r²SCAN predicts that ZrSiC2 (P6_3mc) has a K0 of 165 GPa.
PBEsol predicts that NiBiIn4 (P4/mmm) has a K0 of 59 GPa.
HSE12 gives Nb2Ni (I4/mcm) a K0 of 214 GPa.
PBEsol predicts that Sr3SeTe2 (P-3m1) has a K0 of 39 GPa.
PET-OMat-S (machine-learned potential) gives molybdenum diphosphide (C2/m) a K0 of 164 GPa. As measured, MoP2 (Cmc21) has a bulk modulus of 238 GPa (equation-of-state fit to compression data).
PET-OMAD-S (machine-learned potential) gives PbPtWO6 (P312) a K0 of 102 GPa.
MACE-MPA-0 (machine-learned potential) predicts that CuAl3As2Se2 (P-4m2) has a K0 of 70 GPa.
PBEsol gives AgZn2AlSeS3 (Cm) a K0 of 73 GPa.
HSE06 gives TaRu2 (P63/mmc) a K0 of 289 GPa.
PBEsol predicts that BSi2P (I-42d) has a K0 of 124 GPa.
PET-MAD-S 1.6 (machine-learned potential) gives CaLu2SbN (P4/mmm) a K0 of 80 GPa.
PET-OMat-S (machine-learned potential) predicts that Ti4C2SbAs (P-6m2) has a K0 of 146 GPa.
PBEsol predicts that Ag2ZnSiS4 (Pmn21) has a K0 of 71 GPa.
MACE-MPA-0 (machine-learned potential) predicts that Sc2SSe2 (Immm) has a K0 of 43 GPa.
PBEsol predicts that ordered CGe0.5Si3.5 (Imm2) has a K0 of 117 GPa.
PBEsol gives BaAg2Se2 (I4/mmm) a K0 of 57 GPa.
PET-OMAD-S (machine-learned potential) gives SrScRu2Ge2 (P4mm) a K0 of 60 GPa.
MACE-MPA-0 (machine-learned potential) gives YNaSTe (Cmmm) a K0 of 46 GPa.
PET-OMat-S (machine-learned potential) predicts that TaNiCuZn (F-43m) has a K0 of 168 GPa.
PBEsol predicts that YbPdLi4 (F-43m) has a K0 of 32 GPa.
PET-OMat-S+D3(BJ) (machine-learned potential) gives Ti2Ge5C7 (R3m) a K0 of 167 GPa.
HSE06 predicts that ordered Cd0.25Zn0.75S0.5Se0.5 (R3m) has a K0 of 63 GPa.
PBEsol gives Pb2CuS3 (Immm) a K0 of 61 GPa.
PET-OMat-S (machine-learned potential) gives LiYAuIn (F-43m) a K0 of 73 GPa.